{"formula": "K₂TeBr₆", "sg": "No. 128", "xc": "DFT (r2SCAN)", "formation energy from the elements [eV/atom]": -1.28}
{"formula": "TiTa", "sg": "No. 187", "xc": "PET-OMAD-S (machine-learned potential)", "formation energy from the elements [eV/atom]": 0.11}
{"formula": "Pb₃CdSe₄", "sg": "No. 166", "xc": "DFT (PBE)", "formation energy from the elements [eV/atom]": -0.54}
{"formula": "ordered TiS₀.₂₅Se₁.₇₅", "sg": "No. 156", "xc": "r2SCAN+rVV10", "remark": "doubtful: it includes the strain energy of another functional's geometry", "formation energy from the elements [eV/atom]": -1.19}
{"formula": "SnSi₃CGe₃", "sg": "No. 160", "xc": "PET-OMat-S (machine-learned potential)", "formation energy from the elements [eV/atom]": 0.27}
{"formula": "ordered Hg₀.₂Zn₀.₈Te", "sg": "No. 119", "xc": "DFT (PBEsol)", "formation energy from the elements [eV/atom]": -0.35}
{"formula": "Mo₃RuCN₃", "sg": "No. 156", "xc": "DFT (PBEsol)", "formation energy from the elements [eV/atom]": -0.22}
{"formula": "Hf2Ta3NbC6", "sg": "Pm", "xc": "r2SCAN+SOC", "remark": "doubtful: it includes the strain energy of another functional's geometry", "formation energy from the elements [eV/atom]": -0.89}
{"formula": "LiBiTi₂O₆", "sg": "No. 123", "xc": "DFT (LDA)", "remark": "doubtful: it includes the strain energy of another functional's geometry", "formation energy from the elements [eV/atom]": -2.71}
{"formula": "ordered W₀.₅Mo₀.₅S₀.₂₅Te₁.₇₅", "sg": "No. 8", "xc": "DFT (r2SCAN)", "remark": "doubtful: it includes the strain energy of another functional's geometry", "formation energy from the elements [eV/atom]": -0.26}
{"formula": "Ga2NP", "sg": "P3m1", "xc": "rVV10", "formation energy from the elements [eV/atom]": -0.20}
{"formula": "In₃Ga₂N₂As₃", "sg": "No. 160", "xc": "r2SCAN+D3(BJ)", "remark": "doubtful: it includes the strain energy of another functional's geometry", "formation energy from the elements [eV/atom]": -0.05}
{"formula": "CoRu", "sg": "Pm-3m", "xc": "RPBE", "formation energy from the elements [eV/atom]": 0.35}
{"formula": "CuCrSO5", "sg": "C2/m", "xc": "PBE+U", "formation energy from the elements [eV/atom]": -1.71}
{"formula": "AlTaO₄", "sg": "No. 13", "xc": "DFT (PBEsol)", "remark": "doubtful: it includes the strain energy of another functional's geometry", "formation energy from the elements [eV/atom]": -2.96}
{"formula": "HfSi₂", "sg": "No. 225", "xc": "DFT (PBEsol)", "formation energy from the elements [eV/atom]": 0.20}
{"formula": "SnCSi₆", "sg": "No. 160", "xc": "MACE-MPA-0 (machine-learned potential)", "formation energy from the elements [eV/atom]": 0.23}
{"formula": "spinel CdAl₂O₄", "sg": "No. 227", "expt.": "formation enthalpy -1917 kJ/mol (298 K, Kubaschewski's thermochemical tables)", "xc": "DFT (r2SCAN)", "formation energy from the elements [eV/atom]": -2.74}
{"formula": "ordered Sn₂.₅Ge₀.₅C₂", "sg": "No. 44", "xc": "DFT (r2SCAN)", "remark": "doubtful: it includes the strain energy of another functional's geometry", "formation energy from the elements [eV/atom]": 0.76}
{"formula": "Ge2Au2Te5", "sg": "P-3m1", "xc": "rVV10", "formation energy from the elements [eV/atom]": -0.04}
{"formula": "Hf₂ZrGeO₈", "sg": "No. 25", "xc": "DFT (PBEsol)", "remark": "doubtful: it includes the strain energy of another functional's geometry", "formation energy from the elements [eV/atom]": -3.00}
{"formula": "PbSiGe₂", "sg": "No. 160", "xc": "SCAN", "remark": "doubtful: it includes the strain energy of another functional's geometry", "formation energy from the elements [eV/atom]": 0.21}
{"formula": "TiSiO4", "sg": "Cmmm", "xc": "DFT (LDA)", "formation energy from the elements [eV/atom]": -3.17}
{"formula": "RbLiIBr", "sg": "R3m", "xc": "DFT (PBEsol)", "formation energy from the elements [eV/atom]": -1.58}
{"formula": "Li₂H₂NCl", "sg": "No. 6", "xc": "DFT (PBE)", "formation energy from the elements [eV/atom]": -0.67}
{"formula": "Na2KIrF6", "sg": "Fm-3m", "xc": "DFT (PBEsol)", "formation energy from the elements [eV/atom]": -2.05}
{"formula": "ScPb₂SbO₆", "sg": "No. 225", "xc": "SevenNet-l3i5 (machine-learned potential)", "formation energy from the elements [eV/atom]": -1.86}
{"formula": "TaW₄", "sg": "No. 12", "xc": "DFT (PBEsol)", "formation energy from the elements [eV/atom]": -0.07}
{"formula": "ReMoS2Te2", "sg": "P3m1", "xc": "PET-OMat-S (machine-learned potential)", "remark": "doubtful: it includes the strain energy of another functional's geometry", "formation energy from the elements [eV/atom]": -0.28}
{"formula": "Pb₂SnTiO₆", "sg": "No. 25", "xc": "revPBE", "remark": "doubtful: it includes the strain energy of another functional's geometry", "formation energy from the elements [eV/atom]": -1.68}
{"formula": "PdPt₃Ge₂Si₂", "sg": "No. 6", "xc": "DFT (PBEsol)", "formation energy from the elements [eV/atom]": -0.60}
{"formula": "ZrGe₃O₈", "sg": "No. 13", "case": "P2/c order with 50% unlike pairs", "xc": "DFT (PBE)", "remark": "doubtful: it includes the strain energy of another functional's geometry", "formation energy from the elements [eV/atom]": -1.96}